DFT results

Cu1 Eu2 P2 Pd1 in P-6m2
functional: MACE-MPA-0 (machine-learned potential)
lowest Γ-point phonon frequency excluding acoustic modes (imaginary reported as negative): 70.31 cm⁻¹

Ba2 Mg2 Sb4 Sr1 in C2/m
functional: DFT (r2SCAN)
lowest Γ-point phonon frequency excluding acoustic modes (imaginary reported as negative): 62.41 cm⁻¹

Br6 Cs1 Mg1 Sb1 in P312, under an applied pressure of 1.5 GPa
functional: DFT (PBEsol)
remark: doubtful: it relaxed to a cell whose proportions differ from the given one's by over 8%
lowest Γ-point phonon frequency excluding acoustic modes (imaginary reported as negative): -27.21 cm⁻¹

Ba1 Bi2 O4 in C2/m, +1.2% equibiaxial strain in (100)
functional: r²SCAN+D3(BJ)
lowest Γ-point phonon frequency excluding acoustic modes (imaginary reported as negative): 36.67 cm⁻¹

Cu1 La3 N3 in P4/mmm
functional: DFT (PBEsol)
lowest Γ-point phonon frequency excluding acoustic modes (imaginary reported as negative): 88.57 cm⁻¹
phonon-induced electrical resistivity parallel to the basal plane at 300 K: 19.72 μΩ·cm
c-axis electron-phonon resistivity at 300 K: 44.58 μΩ·cm
electron-phonon coupling constant λ: 0.245
mean free path le of conduction electrons at 300 K: 11.61 nm

B1 Ca1 Mg2 N3 in P63/mmc, -1% equibiaxial strain in (0001)
functional: DFT (PBEsol)
lowest Γ-point phonon frequency excluding acoustic modes (imaginary reported as negative): 45.20 cm⁻¹

La1 Lu1 O3 in P3m1
functional: PET-OMat-S (machine-learned potential)
lowest Γ-point phonon frequency excluding acoustic modes (imaginary reported as negative): 93.66 cm⁻¹

Al2 Ba1 O6 Zr1 in P-3m1
functional: MACE-MPA-0 (machine-learned potential)
lowest Γ-point phonon frequency excluding acoustic modes (imaginary reported as negative): 69.19 cm⁻¹

Cr1 Ti4 in I4/m, +3% equibiaxial strain in (001)
functional: hybrid DFT (HSE06)
lowest Γ-point phonon frequency excluding acoustic modes (imaginary reported as negative): 118.7 cm⁻¹

Pd1 Pt1 Rh1 Ta1 in I-4m2
functional: DFT (PBEsol)
lowest Γ-point phonon frequency excluding acoustic modes (imaginary reported as negative): 118.5 cm⁻¹
phonon-induced electrical resistivity parallel to the basal plane at 300 K: 18.73 μΩ·cm
c-axis electron-phonon resistivity at 300 K: 14.47 μΩ·cm
electron-phonon coupling constant λ: 0.309
mean free path le of conduction electrons at 300 K: 8.065 nm

Ru3 Si2 W1 in P4/mmm
functional: DFT (PBEsol)
lowest Γ-point phonon frequency excluding acoustic modes (imaginary reported as negative): 82.59 cm⁻¹
phonon-induced electrical resistivity parallel to the basal plane at 300 K: 12.26 μΩ·cm
c-axis electron-phonon resistivity at 300 K: 35.74 μΩ·cm
electron-phonon coupling constant λ: 0.712
mean free path le of conduction electrons at 300 K: 10.97 nm

CrNbC2 in Pmm2
functional: MACE-MPA-0 (machine-learned potential)
lowest Γ-point phonon frequency excluding acoustic modes (imaginary reported as negative): 163.5 cm⁻¹

MoGeAs in P4/nmm
functional: MACE-MPA-0 (machine-learned potential)
lowest Γ-point phonon frequency excluding acoustic modes (imaginary reported as negative): 109.4 cm⁻¹

HgZn3S2Se2 in P3m1
functional: PET-OMAD-S (machine-learned potential)
lowest Γ-point phonon frequency excluding acoustic modes (imaginary reported as negative): 27.36 cm⁻¹
isotropic average of the lattice thermal conductivity tensor at 300 K: 2.410 W/(m·K)
lattice thermal conductivity κ⊥ (normal to c) at 300 K: 2.976 W/(m·K)
lattice thermal conductivity κL along c at 300 K: 1.277 W/(m·K)
mean κ_lat of the monoisotopic crystal at T = 300 K: 2.469 W/(m·K)

Cu4 Mg1 Zr1 in F-43m
functional: DFT (PBEsol)
lowest Γ-point phonon frequency excluding acoustic modes (imaginary reported as negative): 114.9 cm⁻¹

Al1 Cu1 In4 Te8 in P-42m
functional: DFT (PBEsol)
lowest Γ-point phonon frequency excluding acoustic modes (imaginary reported as negative): 33.11 cm⁻¹

F1 K1 O2 Se1 in P21/m, +1.6% axial strain in the [100] direction
functional: DFT (r2SCAN)
lowest Γ-point phonon frequency excluding acoustic modes (imaginary reported as negative): 47.72 cm⁻¹

Al2 Ca3 Te6 in R3
functional: DFT (r2SCAN)
lowest Γ-point phonon frequency excluding acoustic modes (imaginary reported as negative): 22.18 cm⁻¹

GaAsS4 in I-4, on the lattice of InAsS4
functional: DFT (PBEsol)
lowest Γ-point phonon frequency excluding acoustic modes (imaginary reported as negative): 72.80 cm⁻¹
average ε∞: 5.907
mean long-wavelength refractive index: 2.430
birefringence (ne − no): 0.115

Au1 Bi1 Ca1 in F-43m
functional: DFT (PBEsol)
lowest Γ-point phonon frequency excluding acoustic modes (imaginary reported as negative): 92.61 cm⁻¹

Mn1 Ni2 Zn4 in R-3m
functional: DFT (r2SCAN)
lowest Γ-point phonon frequency excluding acoustic modes (imaginary reported as negative): 53.61 cm⁻¹

ordered In0.5Ga0.5As0.5P0.5 in P-4m2, uniaxial [001] strain of +1.5%, laterally clamped
functional: PET-OMat-S (machine-learned potential)
lowest Γ-point phonon frequency excluding acoustic modes (imaginary reported as negative): 51.73 cm⁻¹

wolframite-type MgMoO4, under an applied pressure of 6 GPa
functional: DFT (PBEsol)
lowest Γ-point phonon frequency excluding acoustic modes (imaginary reported as negative): 124.0 cm⁻¹
average ε∞: 4.947
mean long-wavelength refractive index: 2.224
experiment: MgMoO4 (C2/m) at ambient pressure: refractive index 1.82 (powder, at 589 nm, least principal value, grain immersion in white light)

Au1 Bi1 Pb1 in P3m1, lattice fixed to that of AuSnBi
functional: DFT (PBEsol)
lowest Γ-point phonon frequency excluding acoustic modes (imaginary reported as negative): 80.59 cm⁻¹